Calculated properties

We ran DFT (PBEsol) on Ni2Ag2Sn3 in Amm2 and found that its length of lattice vector a is 3.922 Å, its b lattice parameter is 3.959 Å, its unit cell dimension c is 16.74 Å, its mass density is 8.809 g cm⁻³ and its ⟨dNN⟩ is 2.681 Å.
We ran HSE06 hybrid DFT on LaAlSe₂ in Cm, monoclinic (1.5 GPa) and found that its length of lattice vector a is 8.333 Å, its b lattice parameter is 8.390 Å, its unit cell dimension c is 5.905 Å, its mass density is 5.572 g cm⁻³, its ⟨dNN⟩ is 2.615 Å and its d_min(Al–first shell) is 2.419 Å.
We ran r2SCAN meta-GGA on Cu4AgAl5 in P4/mmm (-2.4% uniaxial strain along [110]) (remark: doubtful: the k-mesh, or the interpolation on it, may be too coarse) and found that its length of lattice vector a is 2.772 Å, its unit cell dimension c is 17.83 Å, its d_min(Cu–first shell) is 2.569 Å, its distance from Cu to its farthest first-shell neighbor is 2.772 Å and its average transverse strain is 1.015 %.
We ran r2SCAN meta-GGA on La₃Zn₂Sn₂ in Immm, orthorhombic and found that its length of lattice vector a is 4.475 Å, its b lattice parameter is 4.629 Å, its unit cell dimension c is 19.38 Å, its mass density is 6.493 g cm⁻³ and its ⟨dNN⟩ is 2.889 Å.
We ran r2SCAN meta-GGA on Y₃TaO₇ in Cmcm, orthorhombic and found that its length of lattice vector a is 7.410 Å, its b lattice parameter is 10.49 Å, its unit cell dimension c is 7.471 Å, its mass density is 6.399 g cm⁻³, its ⟨dNN⟩ is 2.092 Å and its d_min(Ta–first shell) is 1.975 Å.
When C₁₂H₄I₄O₂S₄ in P1̄, triclinic is calculated with r²SCAN+D3(BJ), the length of lattice vector a is 6.902 Å, the b lattice parameter is 7.513 Å, the unit cell dimension c is 9.765 Å, the mass density is 3.092 g cm⁻³, the ⟨dNN⟩ is 1.426 Å and the d_min(S–first shell) is 1.720 Å. When C12H4I4O2S4 (P-1) is measured, a = 7.1, b = 7.729, c = 9.751 Å (single crystal, 300 K, synchrotron single-crystal X-ray diffraction, on the paper's own axes).
When Co₆Ga₅Ge in Cmmm, orthorhombic (spin-restricted) is calculated with DFT (PBEsol), the length of lattice vector a is 4.055 Å, the b lattice parameter is 12.19 Å, the unit cell dimension c is 5.651 Å, the mass density is 9.216 g cm⁻³ and the ⟨dNN⟩ is 2.448 Å.
When lithium tetrathiophosphate in I4̄2m, tetragonal is calculated with r2SCAN meta-GGA (remark: doubtful), the length of lattice vector a is 5.549 Å.
We ran r2SCAN meta-GGA on orthorhombic dichromium boride (biaxial ε∥ = +1.2%, (001) plane) and found that its length of lattice vector a is 4.240 Å, its b lattice parameter is 7.381 Å, its unit cell dimension c is 14.41 Å, its mass density is 6.762 g cm⁻³, its ⟨dNN⟩ is 2.170 Å and its d_min(B–first shell) is 2.128 Å. When Cr2B (Fddd) is measured, a = 4.261, b = 7.402, c = 14.704 Å (powder, X-ray diffraction, on the paper's own axes). When unstrained Cr2B (orthorhombic, Fddd) is measured, the density is 6.53 g/cm³ (calculated from the unit cell).
When NbSnS₂Se₂ in P3̄m1, trigonal (biaxial ε∥ = -0.5%, (0001) plane) is calculated with r²SCAN+D3(BJ), the length of lattice vector a is 3.564 Å, the unit cell dimension c is 12.13 Å, the mass density is 5.400 g cm⁻³, the ⟨dNN⟩ is 2.578 Å, the d_min(Se–first shell) is 2.612 Å and the distance from Se to its farthest first-shell neighbor is 2.612 Å.
We ran r2SCAN meta-GGA on Nb₂PtCo₃ in R3̄m, rhombohedral (uniaxial [11̄00] strain of +2%) and found that its length of lattice vector a is 4.839 Å, its unit cell dimension c is 12.19 Å, its mass density is 11.39 g cm⁻³, its ⟨dNN⟩ is 2.530 Å, its d_min(Nb–first shell) is 2.778 Å and its distance from Nb to its farthest first-shell neighbor is 3.069 Å.
When Zr₂TiBi in Cmcm, orthorhombic is calculated with DFT (PBEsol), the length of lattice vector a is 3.905 Å, the b lattice parameter is 20.11 Å, the unit cell dimension c is 4.431 Å, the mass density is 8.385 g cm⁻³, the ⟨dNN⟩ is 2.894 Å and the d_min(Zr–first shell) is 2.966 Å.